Calculations on O3SiV [C2/c, No. 15] with DFT-r2SCAN yield a G-modulus of 78 GPa and a Young's modulus of 199 GPa. Calculations on Mn2O8V3 [C2/m, No. 12] with r²SCAN+U yield a V/N of 11.0 Å3/atom. With DFT-r2SCAN, we obtain for BaNi2Sb2 [C2/m, No. 12] a magnetic moment of 0.00 μB/atom. Calculations on Cu5SbY12 [Immm, No. 71] with DFT-PBEsol yield an enthalpy of formation of -0.26 eV per atom. Calculations on wurtzite GaN with derived from HSE06, and from the study of doping limits (r²SCAN, against HSE06's band edges) yield a doping-limit window width of 4.28 eV. With DFT-r2SCAN, we obtain for CdCr4MnS8 [F-43m, No. 216] a bulk modulus B_0 of 88 GPa. With r²SCAN+rVV10, we obtain for GeSeTe [P21/m, No. 11] a density of 5.73 g/cm³, an E_compound − E_competing phases of 73 meV atom⁻¹, an atomisation energy per atom of 3.17 eV per atom and a D(E_F) of 0.03 per eV per atom. Experiment gives GeSeTe (α) a density of 5.6 g/cm³. With r²SCAN+rVV10, we obtain for a (110)-oriented surface of BCaO4Y [Pnma, No. 62] a surface energy σ of 1.06 J m⁻². With HSEsol, we obtain for MgZnSi2As4 [I-4] a V/N of 22.1 Å3/atom. Calculations on AgCuZnGeTe4 [I-4] with r²SCANh yield a theoretical direct band gap of 0.39 eV, a density of 5.92 g/cm³ and an E_compound − E_competing phases of 21 meV atom⁻¹. Calculations on Te3Y [Cmcm, No. 63] with r²SCAN+rVV10 yield an enthalpy of formation of -1.08 eV per atom. With DFT-HSE06, we obtain for Rb3BiBr6 [Pnma] a theoretical energy gap of 4.02 eV. Calculations on Ba2N2Zn [I4/mmm, No. 139] with DFT-HSE06 yield a V/N of 22.5 Å3/atom. Measurements on Ba2N2Zn (I4/mmm) find a volume of 22.51 Å³/atom (diffraction). Calculations on HoThCo4 [Pmmm] with DFT-r2SCAN yield a V/N of 18.0 Å3/atom. With DFT-r2SCAN, we obtain for In3Pd4Sr2 [Cmce, No. 64] a density of 7.97 g/cm³, an E_compound − E_competing phases of 31 meV atom⁻¹, an atomisation energy per atom of 3.71 eV per atom and a D(E_F) of 0.43 per eV per atom. With DFT-r2SCAN, we obtain for LuMoO4 [P-1] a density of 7.42 g/cm³, an E_compound − E_competing phases of 69 meV atom⁻¹ and an atomisation energy per atom of 6.38 eV per atom. Calculations on CaPt [Cmcm, No. 63] with DFT-r2SCAN yield an enthalpy of formation of -0.95 eV per atom. With DFT-r2SCAN, we obtain for the (10-10) surface of Zr5SiSb3 [P63/mcm] a surface energy σ of 1.20 J m⁻². With HSEsol, we obtain for As4Ga2Sr3 [C2/c, No. 15] a theoretical direct band gap of 1.42 eV, a density of 4.93 g/cm³ and an E_compound − E_competing phases of -7 meV atom⁻¹. Measurements on it find a density of 4.847 g/cm³ (single crystal, 200 K, calculated from X-ray cell). Calculations on Os on V's site in Zn6VO4(PO4)3 [P1] with r²SCAN, against HSE06's band edges yield a defect donor level below the conduction band edge of 2.19 eV, an acceptor ionisation energy (E_A − E_V) of 4.09 eV, a distance of the deepest charge transition level from the closer band edge of 2.19 eV, a defect PL peak position of 1.36 eV and a defect capture barrier E_b (classical) of 0.28 eV. Calculations on V4O5F7 [P1] with r²SCAN+rVV10 yield a G-modulus of 52 GPa and a Young's modulus of 109 GPa. With DFT-r2SCAN, we obtain for Mg3BN3 [P4/mmm] an enthalpy of formation of -1.00 eV per atom. With DFT-r2SCAN, we obtain for Ge2MnSe4 [Cc, No. 9] a magnetic moment of 0.00 μB/atom. Calculations on Mg2Zn3SeS4 [Imm2] with DFT-r2SCAN yield a bulk modulus B_0 of 68 GPa. With r²SCAN+rVV10, we obtain for the (11-21) surface of SrZn4Te5 [P3m1] a surface energy σ of 0.29 J m⁻². Calculations on KY4Cu3W8O32 [C2] with DFT-HSE06 yield a V/N of 12.8 Å3/atom. Calculations on Pd [Fm-3m, No. 225] with DFT-r2SCAN yield a density of 11.80 g/cm³, an atomisation energy per atom of 4.10 eV per atom and a D(E_F) of 1.379 per eV per atom. Measurements on it find a density of 12.02 g/cm³ (cubic, 293 K) and a cohesive energy of 3.91 eV per atom (fcc, sublimation energy). Calculations on Mo15Se19Tl3 [P21/m, No. 11] with DFT-r2SCAN yield an enthalpy of formation of -0.60 eV per atom. Calculations on Ag3Sn2Si3P6 [I-43m] with DFT-HSE06 yield a theoretical energy gap of 0.51 eV. Calculations on scheelite-type CaO4W with r²SCAN (on a learned potential's structures, which DFT didn't relax again where its forces were small, with any size correction from that potential's own relaxations) yield a lowest energy barrier for long-range migration of interstitial Cu of 1.084 eV. Calculations on La2ReO5 [I4/m] with DFT-PBEsol yield a V/N of 14.7 Å3/atom. With DFT-r2SCAN, we obtain for a (10-12)-oriented surface of N3ScY2 [P-3m1, No. 164] a surface energy σ of 1.13 J m⁻².